First-principles data

PBE against the same mixture gives La2CBr2 in #164 (compare: mixture) a ΔE_PBE vs. competing-phase mixture of 143 meV per atom.
r2SCAN predicts that lithium orthoborate in #176 has a magnetization M of 0.00 μB per atom.
r2SCAN+D4 gives IrMo2Te4I3 in #149 a density of 7.05 g/cc and a signed distance to the hull of all other phases (positive above) of 115 meV per atom.
r2SCAN+U predicts that Cs2AgNiF6 in #139 has a density of 5.54 g/cc and a signed distance to the hull of all other phases (positive above) of 15 meV per atom.
r2SCAN predicts that orthorhombic Li2NiO2 has a volume per atom of 9.2 Å3/atom. In the lab, it shows a volume of 9.39 Å³/atom (diffraction).
r2SCAN+rVV10 predicts that Cs2SrTa2O7 in #139 has a computed energy band gap of 2.57 eV.
r2SCAN gives WReSi in #62 (spin polarisation off) an E_form of -0.02 eV/atom.
r2SCAN+rVV10 predicts that titanium oxybromide in #59 has a magnetization M of 0.00 μB per atom.
r2SCAN+U predicts that BaFe(SO4)2 in #2 has a density of 3.90 g/cc.
HSE06 predicts that Ca2BeF6 in C2 has a computed energy band gap of 9.82 eV.
PBE predicts that ZrCo2Be in #166 (spin polarisation off) has a density of 6.83 g/cc, a cohesion energy of 5.16 eV/atom and a Fermi-level density of states of 1.37 per eV per atom.
a learned potential, on a structure that the potential relaxed and DFT didn't predicts that LiInSn in #216 has a volume of the MLFF-optimized structure without DFT optimization of 24.43 Å3/atom, a MLIP formation energy (MLIP-relaxed structure, no DFT relaxation) of -0.268 eV/atom and an energy relative to competing phases from a machine-learning potential, on a geometry optimized with the potential but not with DFT of -31 meV per atom. Experiment gives it a volume of 24.80 Å³/atom (diffraction).
r2SCAN+D3 predicts that CaGd2Te2S2 in #166 has a maximum on-site magnetic moment of 6.97 Bohr magnetons, a saturation magnetic polarisation J_s of 0.00 T and a magnetic energy difference ΔE = E_other − E_FM (lowest-energy other order) of -1 meV per magnetic atom.
r2SCAN gives Fe2P-type Pt2Ge a magnetization M of 0.00 μB per atom.
a learned potential, on a structure that the potential relaxed and DFT didn't gives CaBeCl4 in #88 a volume of the MLFF-optimized structure without DFT optimization of 20.85 Å3/atom, a MLIP formation energy (MLIP-relaxed structure, no DFT relaxation) of -2.204 eV/atom and an energy relative to competing phases from a machine-learning potential, on a geometry optimized with the potential but not with DFT of 42 meV per atom.
HSE06 gives Cs4Sn3Br12 in #83 a computed energy band gap of 0.00 eV.
PBE predicts that GaNbO4 in C2/m has an E_form of -2.32 eV/atom.
r2SCAN+rVV10 gives CsMgAlSe3 in #63 a magnetization M of 0.00 μB per atom.
r2SCAN+rVV10 predicts that potassium tetrafluorocuprate(II) in #14 has a volume per atom of 15.6 Å3/atom. Measurements on K2CuF4 (I4/mmm) find a volume of 15.64 Å³/atom (diffraction).
r2SCAN gives PaCuAs2 in #129 a volume per atom of 18.8 Å3/atom.
r2SCAN predicts that Na3Mn2NiP3 in #59 has a volume per atom of 17.3 Å3/atom.
PBE predicts that Mn2Rh2Ir in I4/mmm has a magnetization M of 0.00 μB per atom.
r2SCAN+rVV10 gives KNiF4 in #55 (remark: the magnetic order is undecided) a maximum on-site magnetic moment of 0.90 Bohr magnetons, a saturation magnetic polarisation J_s of 0.15 T and a magnetic energy difference ΔE = E_other − E_FM (lowest-energy other order) of 1 meV per magnetic atom.
r2SCAN+rVV10 fit to orders, mean field gives Cr2CF2 in #186 (transition: Néel) a mean-field T_N from exchange constants fitted to magnetic orderings of 2151 K.